Calculated properties

1. MnB₂ (P6/mmm): DFT-r2SCAN average DOS within approximately ±0.4 eV of the Fermi level 0.135 states/eV per atom, maximum local spin moment 2.797 μB; vs experimental value: ordered moment = 2.6 μB (for Mn, 77 K)
2. TaGe₂ (Pnma): PET-MAD-S 1.6 (machine-learned potential) cell volume per atom 16.7 Å³/atom; vs experimental value: TaGe2 (P6222): volume = 15.79 Å³/atom (diffraction)